[HSE] HfGeTe3 (space group Pnma): calculated smallest direct gap = 0.56 eV, calculated band-gap energy (incl. SOC) = 0.36 eV
[r2SCAN+U] CoFe3V2O10 (space group P21/c): largest atomic magnetic moment = 3.80 μB, net magnetization = 0.00 T, FM stabilisation energy against the most favourable competing order = -78 meV per magnetic atom
[r²SCAN] MnNi3 (space group P63/mmc): largest atomic magnetic moment = 3.58 μB, net magnetization = 1.47 T, absolute spin polarisation at the Fermi level = 55 %, FM stabilisation energy against the most favourable competing order = 71 meV per magnetic atom; vs observed: MnNi3 (alloy, Pm-3m): ordered moment 3.2 μB (for Mn, Neutron diffraction); MnNi3 (Cu3Au type, ordered, Pm-3m): saturation magnetisation 1.11 T (annealed near 400 C, low temperature, approximate)
[r2SCAN+rVV10] Ni2GeS4 (space group Fd-3m): V/N = 16.9 Å³ per atom